kalsilite (AlKSiO4) (P63) by DFT (PBEsol) -> formation energy -2.9 eV/atom; vs expt.: formation enthalpy -2131.4 kJ/mol (kalsilite, 298.15 K)
TiHfPb2O6 (P4mm) by DFT (PBEsol) -> lowest optical phonon at the zone centre (negative if imaginary) -65.34 cm⁻¹, mean electronic relative permittivity 6.777, long-wavelength refractive index (mean over directions) 2.603
MoCrN2 (P-3m1), +1% biaxial strain parallel to (10-10) by DFT (PBE) (remark: doubtful) -> density of states within about 0.2 eV of the Fermi level 0.701 states/eV per atom, mean Fermi velocity 4.264 10⁵ m/s, energy relative to the unstrained cell 4.122 meV/atom, mean in-plane stress, positive in tension 7.387 GPa
VTaN2 (Imm2) by AM05 (remark: doubtful: it includes the strain energy of another functional's geometry) -> formation energy -1.2 eV/atom
cubic Laves phase YCo2 (Fd-3m) by DFT (PBEsol) -> volume 15 Å³/atom; vs expt.: volume 15.65 Å³/atom (diffraction)
MgIr2O4 (Fd-3m), +3% biaxial strain in the (001) plane by PET-OMAD-S (machine-learned potential) (remark: without LO-TO splitting) -> highest zone-center phonon frequency 578 cm-1
In5AlN6 (Cm), +0.75% uniaxial strain along [100] by DFT (PBEsol) -> longest distance from N to its first shell of neighbours 2.220 Å, mean transverse strain -0.229 %
Al7Cu2Ru5 (P4/mmm), +2.4% biaxial strain parallel to (001) by DFT (PBE) (remark: doubtful: the average over energy may be far from the value at the Fermi level itself, and can even change the other way) -> density of states within about 0.4 eV of the Fermi level 0.475 states/eV per atom